formula & space group & system & theory & remark & result & expt. \\
\hline
gas-phase reaction WO2Br2 → WO2Br + Br & - & - & a collision-limit estimate on PBE0-D3(BJ) with Lindemann falloff & not checked against measurements & upper-limit log10 k (k in s⁻¹) at 300 °C with 100 Pa of N2 as bath gas -18.7 & - \\
Li-Pt compound LiPt7 & No. 225 & - & DFT-r2SCAN & - & lattice parameter a 7.797 Å & a = 7.725 Å (diffraction) \\
gas-phase reaction TiCp2Me2 + NH3 → TiCpMe2(NH2) + CpH & - & - & ωB97M(2)//PBE0-D3(BJ) & not checked against measurements; the barrier from the reactants' complex may be much higher & H_TS − ΣH(separated reactants) at 298 K, one step 161.7 kJ mol⁻¹ & - \\
TiAlN2 & I41/amd & Ni migration by the interstitial mechanism, an ordered alloy & HSE06 on r²SCAN geometries & not checked against measurements; a hybrid on so coarse a k-mesh is unreliable in a metal & migration barrier E_m (∥ [100]) 1.25 eV & - \\
gas-phase dissociation ZnMe(CF3) → ZnMe + CF3 & - & - & ωB97M-V//ωB97X-D3(BJ) & not checked against measurements & 0 K bond dissociation energy 3.29 eV & - \\
monoclinic ZrO2 (P21/c) with uncompensated O vacancies on 3.12% of O sites & - & in-plane lattice fixed to that of the (001)-oriented polar phase under +2% biaxial strain, own lowest-energy orientation, Zr32O62 supercell & r²SCAN+rVV10 & - & cell volume divided by the number of cation sites 35.23 Å3; average in-plane stress (positive = tensile, negative = compressive) 0.4 GPa & - \\
amorphous WO3 with 4.1 OH/nm² (model of the native oxide on W) & - & methoxo(methyl)bis(methylcyclopentadienyl)hafnium adsorbed, in-plane cell area 1.46 nm² & r²SCAN+rVV10 & one patch of a glass that a learned potential made & Δμ_z of the cell on adsorption, with z along the outward normal and positive meaning positive end outward 0.53 e Å; ΔZPE for adsorption 0.12 eV; entropy change on adsorption (harmonic approximation, 250 °C, 1 bar) -255 J/(mol K) & - \\
SiO2/4H-SiC (polar faces, model 3) & - & mean line of the regular O atoms inside the amorphous SiO2 in a stack & HSE06 ΔSCF & one small model of the interface & O 1s core-level binding energy referenced to the VBM of 4H-SiC and calibrated against one experimental peak 531.07 eV & - \\
three-coordinated Ge defect (2 × Ge, 1 × O neighbors) near the interface of Ge(001) with SiO2 & - & 0.6 Å into the Ge from interface 1, total charge 0, reaction: Ge• + H2 → Ge-H + H & HISS + transition-state theory with a kT/h prefactor & one path at one site in one model; the released atom ends up bonded, not free; not checked against measurements & log10 k_f (k_f in s⁻¹, ZPE-corrected) at 125 °C 1.3; log10 k_f (k_f in s⁻¹, ZPE-corrected) at 400 °C 6.3 & - \\
the gas-phase reaction SnH3(OMe) → SnH2(OMe) + H & - & - & CCSD(T)//PBE0-D3(BJ) & - & ΔH_diss(298 K) of the bond 313.5 kJ mol⁻¹ & - \\
gaseous MoCl5 & - & 10 Pa in 100 Pa N2 & unimolecular rate theory on ωB97M(2)//PBE0-D3(BJ) & the same calculation in ωB97M-V missed its lab check on main-group rates & log10 of the upper-bound overall first-order rate of one-step unimolecular decomposition in s⁻¹ at 100 °C -9.1; log10 of the upper-bound overall first-order rate of one-step unimolecular decomposition in s⁻¹ at 200 °C -4.0; log10 of the upper-bound overall first-order rate of one-step unimolecular decomposition in s⁻¹ at 300 °C -1.0; log10 of the upper-bound overall first-order rate of one-step unimolecular decomposition in s⁻¹ at 400 °C 0.9; temperature at which the upper bound on the total single-step unimolecular decomposition rate constant reaches 0.01 s⁻¹ 260 °C & - \\
monoclinic ZrO2 & P21/c & interstitial H, in its lowest form at each charge & DD-r²SCAN & not checked against measurements & lowest eigenvalue of the elastic dipole tensor in charge state +1, with the Fermi level at the VBM (positive for lattice expansion) -2.7 eV; intermediate principal value of the elastic dipole tensor (positive = expansive) for charge state +1, Fermi level at the VBM 0.0 eV; highest elastic dipole principal value for the defect with charge +1, Fermi level at the top of the valence band (expansion positive) 5.2 eV & - \\
the gas-phase dissociation MoO2F2⁺ → MoO2F⁺ + F & - & - & ωB97M-V//ωB97X-D3(BJ) & not checked against measurements & E_diss at 0 K 3.09 eV & - \\
gaseous OsBr4⁺ & - & doublet, cation of: osmium tetrabromide & B2GP-PLYP-D3(BJ)//ωB97X-D3(BJ) & - & E_elec(S = 3/2) − E_elec(S = 1/2) 0.26 eV & - \\
V_Ga–H complex near the a-HfO2/a-InGa3Zn2O8 interface & - & z = 3.0 Å into amorphous InGa3Zn2O8, with z = 0 at interface 1 & DFT-HSE06 & one site in one model; a metastable level; includes a wider rearrangement of the stack; this method missed its lab check & -1/-2 trap level above the valence band edge of amorphous InGa3Zn2O8 1.24 eV & - \\
bare, unpassivated (100) TiN & - & surface Ti atom (bonded to 5 N, and to Cl of the adsorbate; level with the adsorbate-free surface's top heavy atom; one of 4 alike) beside intact adsorbed MoCl5, surface coverage 0.86 nm⁻² & r²SCAN on r²SCAN+rVV10 geometries & may be in another magnetic state; may include a change of magnetic state & Bader charge of Ti with the core hole (hole charge included) 1.45 e; local spin moment m_s(Ti) with the core hole present 1.95 Bohr magnetons & - \\